DFT-HSE06 gives BaLiBSe3 in C2/m, No. 12 (under 6 GPa pressure) an a-axis lattice constant of 11.04 Å, a unit-cell parameter b of 6.826 Å, a lattice parameter c of 7.997 Å, a density ρ of 5.000 g/cm3, a mean nearest-neighbor separation of 2.223 Å and an average distance from the Li site to its 5 nearest neighbors of 2.504 Å.
Experiment gives VO2 (Pnma) a = 9.39, b = 2.93, c = 4.89 Å (diffraction, on the paper's own axes). Experiment gives unstrained VO2 (paramontroseite, orthorhombic, Pnma) a density of 4 g/cm³. DFT-r2SCAN gives paramontroseite vanadium dioxide in Pnma, No. 62 (biaxial ε∥ = -1%, (001) plane) an a-axis lattice constant of 9.188 Å, a unit-cell parameter b of 2.807 Å, a lattice parameter c of 4.848 Å, a density ρ of 4.406 g/cm3, a mean nearest-neighbor separation of 1.842 Å and a minimum first-shell distance around V of 1.831 Å.
DFT-PBEsol gives RuPtAl2 in P4/mmm, No. 123 an a-axis lattice constant of 4.169 Å, a lattice parameter c of 3.113 Å, a density ρ of 10.74 g/cm3 and a mean nearest-neighbor separation of 2.602 Å.
DFT-r2SCAN predicts that Mo2Ge in P-31m, No. 162 has an a-axis lattice constant of 5.799 Å, a lattice parameter c of 5.739 Å, a density ρ of 7.883 g/cm3, a mean nearest-neighbor separation of 2.403 Å and a mean Ge–neighbor distance (6 nearest neighbors) of 2.557 Å.
DFT-HSE06 predicts that LaAuO2 in R-3m, No. 166 has an a-axis lattice constant of 3.871 Å, a lattice parameter c of 17.88 Å, a density ρ of 7.899 g/cm3, a mean nearest-neighbor separation of 2.110 Å, a minimum first-shell distance around Au of 2.000 Å and a longest Au–neighbour distance in the first coordination sphere of 2.000 Å.
DFT-r2SCAN gives GaAlNP in P3m1, No. 156 (-1.5% [11-20] uniaxial strain) an a-axis lattice constant of 3.500 Å, a lattice parameter c of 11.48 Å, a density ρ of 3.900 g/cm3, a mean nearest-neighbor separation of 2.040 Å, a minimum first-shell distance around Ga of 2.079 Å and a longest Ga–neighbour distance in the first coordination sphere of 2.354 Å.
DFT-HSE06 gives CaCd2Zn2Te5 in R3m, No. 160 (-1.5% [0001] uniaxial strain) an a-axis lattice constant of 4.573 Å, a lattice parameter c of 56.50 Å, a density ρ of 5.032 g/cm3, a mean nearest-neighbor separation of 2.749 Å, a minimum first-shell distance around Ca of 2.964 Å and a longest Ca–neighbour distance in the first coordination sphere of 3.083 Å.
In experiments on SnS (Pnma), a = 11.32, b = 4.05, c = 4.242 Å (diffraction, on the paper's own axes). In experiments on unstrained SnS (orthorhombic, Pnma), the density is 5.08 g/cm³. DFT-r2SCAN gives alpha-SnS in Pnma (-2% biaxial strain in the (100) plane) an a-axis lattice constant of 11.54 Å, a unit-cell parameter b of 3.879 Å, a lattice parameter c of 4.456 Å, a density ρ of 5.020 g/cm3, a mean nearest-neighbor separation of 2.630 Å and a minimum first-shell distance around S of 2.630 Å.
DFT-r2SCAN predicts that ScGaAl2N4 in P3m1, No. 156 (-0.5% [0001] uniaxial strain) has an a-axis lattice constant of 3.219 Å, a lattice parameter c of 10.33 Å, a density ρ of 4.023 g/cm3, a mean nearest-neighbor separation of 1.927 Å, a minimum first-shell distance around Al of 1.892 Å and a longest Al–neighbour distance in the first coordination sphere of 1.940 Å.
Experimentally, unstrained SnS2 (P-3m1) has a density of 4.49 g/cm³. Experimentally, unstrained SnS2 (rhombohedral R-3m) has a = 3.64, c = 53 Å. r2SCAN+D3(BJ) predicts that tin disulfide (SnS2) in R-3m, No. 166 (biaxial ε∥ = -0.8%, (0001) plane) has an a-axis lattice constant of 3.630 Å, a lattice parameter c of 53.91 Å, a density ρ of 4.441 g/cm3, a mean nearest-neighbor separation of 2.561 Å, a minimum first-shell distance around Sn of 2.561 Å and a longest Sn–neighbour distance in the first coordination sphere of 2.561 Å.
DFT-r2SCAN gives Na2CdBr4 in Cmmm, No. 65 an a-axis lattice constant of 8.453 Å, a unit-cell parameter b of 11.84 Å, a lattice parameter c of 4.103 Å, a density ρ of 3.866 g/cm3 and a mean nearest-neighbor separation of 2.843 Å.
Experiment gives LaCuO3 (R-3c) a = 5.499, c = 13.217 Å (trigonal). DFT-r2SCAN predicts that LaCuO3 in R-3c, No. 167 has an a-axis lattice constant of 5.484 Å, a lattice parameter c of 13.18 Å, a density ρ of 7.266 g/cm3 and a mean nearest-neighbor separation of 2.052 Å.
r2SCAN+rVV10 gives CaInSCl in R3m, No. 160 an a-axis lattice constant of 3.977 Å, a lattice parameter c of 24.26 Å, a density ρ of 3.334 g/cm3, a mean nearest-neighbor separation of 2.797 Å and a mean Cl–neighbor distance (3 nearest neighbors) of 2.742 Å.
DFT-HSE06 gives MgCd3Zn2Se6 in P3m1, No. 156 (biaxial ε∥ = +0.8%, (11-20) plane) an a-axis lattice constant of 4.229 Å, a lattice parameter c of 20.94 Å, a density ρ of 4.986 g/cm3, a mean nearest-neighbor separation of 2.567 Å, a minimum first-shell distance around Se of 2.480 Å and a longest Se–neighbour distance in the first coordination sphere of 2.669 Å.
DFT-r2SCAN gives HgInAsSe in R3m, No. 160 an a-axis lattice constant of 4.340 Å, a lattice parameter c of 21.39 Å, a density ρ of 6.703 g/cm3 and a mean nearest-neighbor separation of 2.608 Å.
DFT-r2SCAN gives Pt2IBr3 in P1 an a-axis lattice constant of 6.349 Å, a unit-cell parameter b of 6.740 Å, a lattice parameter c of 8.774 Å, a density ρ of 6.851 g/cm3, a mean nearest-neighbor separation of 2.472 Å and a minimum first-shell distance around I of 2.569 Å.
DFT-PBEsol gives NbAlN2 in P3m1, No. 156 an a-axis lattice constant of 3.139 Å, a lattice parameter c of 5.562 Å, a density ρ of 5.175 g/cm3 and a mean nearest-neighbor separation of 1.941 Å.
Measurements on CuSbF6 (R-3) find a = 5.304, c = 14.53 Å (single crystal, single-crystal XRD). DFT-PBEsol predicts that copper(I) hexafluoroantimonate (CuSbF6) in R-3, No. 148 has an a-axis lattice constant of 5.660 Å, a lattice parameter c of 13.95 Å, a density ρ of 3.853 g/cm3 and a mean nearest-neighbor separation of 1.983 Å.
DFT-PBEsol predicts that Al2In2PAs3 in C2/m, No. 12 has an a-axis lattice constant of 12.80 Å, a unit-cell parameter b of 3.806 Å, a lattice parameter c of 6.573 Å, a density ρ of 5.678 g/cm3, a mean nearest-neighbor separation of 2.624 Å and an angle between the a and c axes of the conventional cell of 99.86 deg.
DFT-r2SCAN predicts that Sc3Cu2Zn in P4/mmm (-1% uniaxial strain along [110]) has an a-axis lattice constant of 3.236 Å, a lattice parameter c of 9.957 Å, a density ρ of 5.213 g/cm3, a mean nearest-neighbor separation of 2.797 Å, a minimum first-shell distance around Cu of 2.777 Å and a longest Cu–neighbour distance in the first coordination sphere of 2.831 Å.
r2SCAN+rVV10 gives Ge6SSeTe4 in P3m1, No. 156 (biaxial ε∥ = -1%, (0001) plane) an a-axis lattice constant of 4.028 Å, a lattice parameter c of 21.45 Å, a density ρ of 5.826 g/cm3, a mean nearest-neighbor separation of 2.721 Å, a minimum first-shell distance around Te of 2.773 Å and a longest Te–neighbour distance in the first coordination sphere of 2.778 Å.
DFT-r2SCAN predicts that SnGeSi in P-1, No. 2 has an a-axis lattice constant of 4.145 Å, a unit-cell parameter b of 5.914 Å, a lattice parameter c of 7.182 Å, a density ρ of 4.772 g/cm3, a mean nearest-neighbor separation of 2.472 Å and a mean Sn–neighbor distance (4 nearest neighbors) of 2.664 Å.
DFT-r2SCAN predicts that zinc silicon nitride (ZnSiN2) in I-42d, No. 122 (biaxial ε∥ = +2%, (110) plane) has an a-axis lattice constant of 4.460 Å, a lattice parameter c of 8.465 Å, a density ρ of 4.794 g/cm3, a mean nearest-neighbor separation of 1.827 Å, a minimum first-shell distance around Si of 1.756 Å and a longest Si–neighbour distance in the first coordination sphere of 1.765 Å.
DFT-r2SCAN predicts that Co2Al2Si in P-3m1 (+1% uniaxial strain along [0001]) has an a-axis lattice constant of 3.853 Å, a lattice parameter c of 4.955 Å, a density ρ of 5.211 g/cm3, a mean nearest-neighbor separation of 2.374 Å, a minimum first-shell distance around Al of 2.443 Å and a longest Al–neighbour distance in the first coordination sphere of 2.836 Å.
DFT-r2SCAN predicts that LaSbS2F2 in Pmn21 (+2.25% biaxial strain in the (001) plane) has an a-axis lattice constant of 4.055 Å, a unit-cell parameter b of 7.118 Å, a lattice parameter c of 8.405 Å, a density ρ of 4.967 g/cm3, a mean nearest-neighbor separation of 2.434 Å and a longest La–neighbour distance in the first coordination sphere of 2.393 Å.
DFT-r2SCAN gives RuRh4Al5 in P4/mmm an a-axis lattice constant of 2.981 Å, a lattice parameter c of 14.86 Å, a density ρ of 8.146 g/cm3 and a mean nearest-neighbor separation of 2.556 Å.
DFT-r2SCAN predicts that Sc2N in P63mc, No. 186 has an a-axis lattice constant of 3.225 Å, a lattice parameter c of 10.70 Å, a density ρ of 3.581 g/cm3, a mean nearest-neighbor separation of 2.218 Å, a minimum first-shell distance around N of 2.204 Å and a longest N–neighbour distance in the first coordination sphere of 2.248 Å.
When InS (Pnnm) is measured, a = 4.443, b = 10.642, c = 3.94 Å (diffraction, on the paper's own axes). When unstrained InS (Pnnm) is measured, the density is 5.18 g/cm³. DFT-r2SCAN gives indium monosulfide (InS) in Pnnm, No. 58 (biaxial ε∥ = +0.5%, (100) plane) an a-axis lattice constant of 4.653 Å, a unit-cell parameter b of 10.71 Å, a lattice parameter c of 3.983 Å, a density ρ of 4.915 g/cm3, a mean nearest-neighbor separation of 2.527 Å and a minimum first-shell distance around S of 2.527 Å.
DFT-r2SCAN predicts that YScIn2N4 in Pmm2, No. 25 (-2% [001] uniaxial strain) has an a-axis lattice constant of 3.339 Å, a unit-cell parameter b of 4.757 Å, a lattice parameter c of 6.418 Å, a density ρ of 6.832 g/cm3, a mean nearest-neighbor separation of 2.293 Å and a minimum first-shell distance around N of 2.273 Å.
DFT-PBEsol gives BaLa2O3 in P-3m1 an a-axis lattice constant of 3.657 Å, a lattice parameter c of 9.138 Å, a density ρ of 7.266 g/cm3 and a mean nearest-neighbor separation of 2.554 Å.
DFT-r2SCAN predicts that Cd4Zn2Se5Te in P3m1, No. 156 (under 0.5 GPa pressure) has an a-axis lattice constant of 4.247 Å, a lattice parameter c of 21.14 Å, a density ρ of 5.547 g/cm3 and a mean nearest-neighbor separation of 2.587 Å.
DFT-r2SCAN gives Ge2Sn4Se5Te in P3m1, No. 156 an a-axis lattice constant of 4.166 Å, a lattice parameter c of 21.82 Å, a density ρ of 5.785 g/cm3, a mean nearest-neighbor separation of 2.811 Å, a minimum first-shell distance around Ge of 2.715 Å and a longest Ge–neighbour distance in the first coordination sphere of 3.133 Å.